Calculated properties

r2SCAN+rVV10 predicts that Pb3S (I4/mmm, #139) has a calculated energy band gap of 0.00 eV.

r2SCAN+U gives TaMo2O6 (P-421m, #113) a calculated energy band gap of 0.08 eV.

HSE gives ordered Ge0.25Si0.75O2 (P3221, #154) a calculated energy band gap of 6.97 eV.

r²SCAN predicts that In3C2F (P3, #143) has a calculated energy band gap of 0.00 eV.

HSE predicts that Mg2SnF6 (P-31m, #162) has a calculated energy band gap of 5.49 eV.

r2SCAN+rVV10 gives MgPd5P4 (P2/m, #10) a calculated energy band gap of 0.00 eV.

r2SCAN0 gives Li3AlF6 (P21/c) a calculated energy band gap of 12.35 eV.

HSE gives Cs9(CN)2I7 (C2/m) a calculated energy band gap of 5.06 eV.

HSE predicts that Ba2Mg(NH2)6 (R-3) has a calculated energy band gap of 4.09 eV.

HSE gives Ag2BiIO6 (R-3, #148) a calculated energy band gap of 2.37 eV.

r²SCAN gives InW2N5 (Pnnm, #58) a calculated energy band gap of 1.02 eV.

r2SCAN+rVV10 predicts that NaPb2BiTeSe3 (Pmmm) has a calculated energy band gap of 0.00 eV.

r²SCAN predicts that W7Ge3 (P21/m) has a calculated energy band gap of 0.00 eV.

r2SCAN+U predicts that NiGeWO6 (Pbcn) has a calculated energy band gap of 2.80 eV.

HSE gives Lu2CdS4 (I-42d, #122) a calculated energy band gap of 2.85 eV. When Lu2CdS4 (Fd-3m) is measured, the band gap is 2.5 eV (powder, 300 K, optical).

GW (G0W0 from HSE06) predicts that Cs4VS5 (C2/m, #12) (start: HSE06) has a calculated energy band gap of 3.36 eV.

DD-RSH-CAM gives Si2N3H (P63/m) a calculated energy band gap of 5.38 eV.

r2SCAN+U gives Cu2Ni2O5 (P-3m1) a calculated energy band gap of 0.67 eV.

HSE gives RbEuS2 (R-3m, #166) a calculated energy band gap of 1.02 eV.

G0W0 with spin-orbit coupling gives Rb2YSbS4 (R-3m, #166) a calculated energy band gap of 1.81 eV.

HSE gives Al2SiO5 (Cmc21) a calculated energy band gap of 5.87 eV. Measurements on Al2SiO5 (Pnma) find a band gap of 9.1 eV (single crystal, XPS valence edge plus core-level electron energy loss onset).

HSE predicts that GdY3RuI5 (P42/nnm) has a calculated energy band gap of 0.54 eV.

r²SCAN predicts that HgNiO3 (R-3c) has a calculated energy band gap of 0.00 eV.

HSE gives AgInI2 (P-421m, #113) a calculated energy band gap of 1.84 eV.

r²SCAN predicts that YMgAuO3 (P21/m) has a calculated energy band gap of 2.30 eV.

GW (G0W0 from r2SCAN) predicts that Ba2V3(PF6)F18 (R-3) (start: r²SCAN) has a calculated energy band gap of 8.12 eV.

HSE gives Tc2SBr2Cl4 (C2/m, #12) a calculated energy band gap of 0.00 eV.

HSE gives NaMgSiF7 (Imma) a calculated energy band gap of 9.76 eV.

HSE predicts that HgBrF2 (P21/c, #14) has a calculated energy band gap of 1.71 eV.

r2SCAN+U predicts that CoWO3(CO3) (P21/c, #14) has a calculated energy band gap of 2.39 eV.

r²SCAN predicts that CaAs2Se4 (C2/c, #15) has a calculated energy band gap of 0.99 eV.

r2SCAN+U+rVV10 predicts that FeZrF7 (C2/c, #15) has a calculated energy band gap of 4.13 eV.